{"compound": "BaIrSiO₆", "space_group": "P312, no. 149", "system": "uniaxial strain ε = -1% along [112̄0]", "method": "HSE03", "net moment [μB per atom]": 0.33}
{"compound": "VFeB₂", "space_group": "Amm2, no. 38", "system": "pressurized to 10 GPa", "method": "HSE06", "net moment [μB per atom]": 0.71}
{"compound": "BeMn₂O₃", "space_group": "Imm2, no. 44", "system": "with the lattice vectors of BeZn₂O₃", "method": "HSE06", "net moment [μB per atom]": 1.67}
{"compound": "rhombohedral LaFeO₃", "lab value": "LaFeO3 (orthorhombic perovskite, Pnma): saturation moment per atom 0.0088 μB (single crystal, in a saturating field, weak ferromagnetic moment of canted antiferromagnet)", "method": "revTPSS", "net moment [μB per atom]": 0.79}
{"compound": "MnIn", "space_group": "Pm3̄m, no. 221", "method": "OFR2", "remark": "not the ground state", "net moment [μB per atom]": 0.00}
{"compound": "TbSH", "space_group": "P4/nmm, no. 129", "method": "PBEsol+U", "net moment [μB per atom]": 1.97}
{"compound": "1T-VSe2", "space_group": "P-3m1", "system": "-1% uniaxial strain along [0001]", "method": "r²SCAN+D3(BJ)", "net moment [μB per atom]": 0.36}
{"compound": "MoZn₄", "space_group": "Im3̄m, no. 229", "method": "LDA", "net moment [μB per atom]": 0.25}
{"compound": "AlCoF₆", "space_group": "R3̄, no. 148", "method": "HLE17", "net moment [μB per atom]": 0.50}
{"compound": "CdI2-type MnO₂", "method": "HSE06", "net moment [μB per atom]": 1.00}
{"compound": "MnPd7", "space_group": "Fm-3m", "method": "HSE06", "remark": "not the ground state", "net moment [μB per atom]": 0.86}
{"compound": "CrNi₂Pd", "space_group": "P4/mmm, no. 123", "method": "PBEsol", "net moment [μB per atom]": 0.56}
{"compound": "TiVIr₂O₈", "space_group": "Immm, no. 71", "method": "r2SCAN", "net moment [μB per atom]": 0.04}
{"compound": "ZrWCoSi₂", "space_group": "I4̄m2, no. 119", "system": "(110) in-plane biaxial strain of -3%", "method": "HSE06", "net moment [μB per atom]": 0.51}
{"compound": "Fr₂RhF₅", "space_group": "P4/mmm, no. 123", "system": "(001) in-plane biaxial strain of -2%", "method": "r²SCAN+D3(BJ)", "net moment [μB per atom]": 0.00}
{"compound": "CoPdCu₂N", "space_group": "P4/mmm, no. 123", "method": "WC", "net moment [μB per atom]": 0.30}
{"compound": "FeMn₂Pt₂Ni₄", "space_group": "Immm, no. 71", "method": "BEEF-vdW", "remark": "not the ground state", "net moment [μB per atom]": 1.22}
{"compound": "MnCo4Cd2In", "space_group": "Pmmm", "method": "PBEsol", "remark": "doubtful", "net moment [μB per atom]": 0.76}
{"compound": "SrTiF₅", "space_group": "C2/c, no. 15", "system": "pressurized to 6 GPa", "method": "r²SCAN+D3(BJ)", "net moment [μB per atom]": 0.14}
{"compound": "TiZrVSe₆", "space_group": "R3, no. 146", "system": "with the lattice vectors of TiZrSnSe₆", "method": "HSE06", "net moment [μB per atom]": 0.16}
{"compound": "ErInCu₄", "space_group": "F4̄3m, no. 216", "system": "with the lattice vectors of ErAuCu₄", "method": "HSE06", "net moment [μB per atom]": 0.51}
{"compound": "K2NiF4-type Sr₂VO₄", "system": "(001) in-plane biaxial strain of +1%", "method": "r2SCAN", "net moment [μB per atom]": 0.14}
{"compound": "VRh", "space_group": "Pm3̄m, no. 221", "method": "LDA", "net moment [μB per atom]": 0.70}
{"compound": "Fe₃Al₂Pb", "space_group": "P3̄m1, no. 164", "method": "r²SCAN+SOC", "net moment [μB per atom]": 0.91}
{"compound": "Fe3N", "space_group": "P6322", "lab value": "saturation moment per atom 1.5 μB (spontaneous magnetisation)", "method": "optB88-vdW", "net moment [μB per atom]": 1.40}
{"compound": "YTiAu₂Ge₂", "space_group": "P3m1, no. 156", "system": "with the lattice vectors of YScAu₂Ge₂", "method": "PBEsol+SOC", "net moment [μB per atom]": 0.18}
{"compound": "MgVI₄", "space_group": "R3̄m, no. 166", "system": "uniaxial strain ε = +2.4% along [112̄0]", "method": "r²SCAN+rVV10", "net moment [μB per atom]": 0.50}
{"compound": "Ti₂CuAl₃", "space_group": "R3̄m, no. 166", "method": "PBEsol", "net moment [μB per atom]": 0.06}
{"compound": "LiFeZrSnO₆", "space_group": "R3, no. 146", "method": "WC", "remark": "not the ground state", "net moment [μB per atom]": 0.50}
{"compound": "CuNiO₂", "space_group": "C2/m, no. 12", "system": "(001) in-plane biaxial strain of -1%", "method": "r²SCAN+SOC", "remark": "doubtful", "net moment [μB per atom]": 0.25}
{"compound": "Ta2CrMn2Re", "space_group": "C2/m", "method": "BLYP", "net moment [μB per atom]": 0.43}
{"compound": "MoGeO₂", "space_group": "C2/m, no. 12", "system": "with the lattice vectors of MoSnO₂", "method": "LDA+SOC", "net moment [μB per atom]": 0.00}